First-principles data

Crystal; Symmetry; System; Functional; Result; measured
rock-salt lead selenide; Fm-3m, no. 225; at 4 GPa; PBE; volume per atom 27.8 Å³/atom; PbSe (Fm-3m) at ambient pressure: volume 28.67 Å³/atom (298 K, diffraction)
B1 rubidium bromide; -; -; GW (G0W0@PBE); calculated band gap 7.00 eV; band gap 7.4 eV (rocksalt)